ScIr$_3$ intermetallic, (111) thin film, about 9 Å thick, with Li for the outermost Sc by PBE => work function Φ 4.73 eV
BaSi2 (P6/mmm), (11-20) surface, 12.3 Å film by PBEsol => work function Φ 3.09 eV
Bi2Se3, Sb substituting for Se (3-fold site) in a sheet, 16.7% Sb by WC (remark: doubtful) => work function Φ 5.20 eV
AgCuNiSn intermetallic (F$\bar{4}$3m), (1 1 0) surface plane, 6.5 Å film by PBEsol => work function Φ 4.65 eV
strontium aluminum silicide (SrAlSi) (P$\bar{6}$m2), (11$\bar{2}$0) surface plane, 4.2 Å film by WC => work function Φ 3.39 eV
ThCr2Si2-type BaPd$_2$As$_2$(1 0 0) surface (I4/mmm), 6.8 Å film by PBE => work function Φ 3.72 eV
InBi, (100) film, about 12 Å thick, with As for the outermost Bi by PBEsol => work function Φ 4.27 eV
rock-salt zirconium mononitride(0 0 1) surface, 9.1 Å film by PBEsol => work function Φ 2.17 eV [experiment: ZrN (Fm-3m): work function 3.9 eV]
AlCu intermetallic, (10$\bar{1}$0) thin film, about 7 Å thick ({211} on the underlying cubic axes), with Ru for the outermost Cu by PBEsol => work function Φ 4.26 eV
beta-nickel monoaluminide(1 1 0) surface, 10.2 Å film by PW91 => work function Φ 4.80 eV [experiment: work function 4.81 eV (CsCl structure (B2), (110) face, photoemission low-energy cutoff)]
titanium tin selenide (TiSnSe$_4$) (P2/m), 2D sheet, 4 layers by LDA => work function Φ 5.81 eV
Ta$_2$NbIr intermetallic (Fm$\bar{3}$m), (1 1 0) surface plane, 6.8 Å film by LDA => work function Φ 4.83 eV
NiAs2 (Fm-3m), (111) surface, 6.7 Å film by PBEsol => work function Φ 4.62 eV
hexagonal WSi2 (P6222), (0001) surface, 4.4 Å film by HSE06 => work function Φ 4.22 eV [experiment: WSi2 (I4/mmm): work function 4.7 eV (300 K)]
AgSe (F-43m), (110) surface, 6.3 Å film by PW91 => work function Φ 5.77 eV
Li2AgIn (F-43m), (110) surface, 6.9 Å film by r²SCAN => work function Φ 3.78 eV
Ag (R-3m), (10-11) surface, 12.3 Å film by PBEsol => work function Φ 4.53 eV [experiment: Ag (phase not stated): work function 4.3 eV (in vacuum)]
RuCuAl$_4$ intermetallic (I422), (1 0 0) surface plane, 11.9 Å film by r²SCAN => work function Φ 4.26 eV
CuSn$_4$ intermetallic (Ccce), (1 1 0) surface plane, 5.6 Å film by PBEsol => work function Φ 4.34 eV
cobalt metal, (001) thin film, about 14 Å thick by PBE => work function Φ 4.63 eV
TiNbGe$_2$Si$_2$(1 0 0) surface (C2), 6.4 Å film by r²SCAN => work function Φ 4.26 eV
Zr2Fe (I4/mcm), (101) surface, 4.2 Å film by WC => work function Φ 3.11 eV
Ti$_2$HfCN$_2$(0 1 0) surface (Immm), 4.4 Å film by PBE => work function Φ 2.68 eV
orthorhombic nickel monogermanide(0 1 0) surface, 5.2 Å film by PBEsol => work function Φ 4.53 eV